crystal; space group; system; experiment; functional; remark; top zone-centre optical mode [1/cm]
Y3PdAg2; P-3m1; -; -; PET-OMAD-S (machine-learned potential); without LO-TO splitting; 158
LaFeSb2; P4/nmm; -; -; PET-OMat-S (machine-learned potential); "not the ground state; without LO-TO splitting"; 240
Ba2CaNbO6; C2/m; -; -; PBEsol; without LO-TO splitting; 736
BaSrSn4As4; P2/m; -; -; r2SCAN+rVV10; without LO-TO splitting; 194
Zr2Sn2PtS10; P-3m1; at a pressure of 1 GPa; -; PET-OMat-S+D3(BJ) (machine-learned potential); without LO-TO splitting; 370
BaCaAs2; P-6m2; -; -; PET-OMAD-S (machine-learned potential); without LO-TO splitting; 217
SbTe2; C2/m; at the lattice parameters of AsTe2; -; r²SCAN; without LO-TO splitting; 167
VRuIrPt; Pmmm; at the lattice parameters of VFeIrPt; -; r²SCAN; without LO-TO splitting; 249
rutile tin dioxide; -; -; highest zone-centre phonon = 782 cm⁻¹ (rutile, single crystal, B2g); r²SCAN; without LO-TO splitting; 765
orthorhombic copper germanate; -; -; highest zone-centre phonon = 880 cm⁻¹ (orthorhombic, powder, 300 K, FT-Raman spectroscopy); rVV10; "not the ground state; without LO-TO splitting"; 783
Rb2ThAu2S4; C2/m; -; -; MACE-MPA-0+D3(BJ) (machine-learned potential); without LO-TO splitting; 277
Mg2CdZnSe4; Amm2; -; -; PBEsol; without LO-TO splitting; 297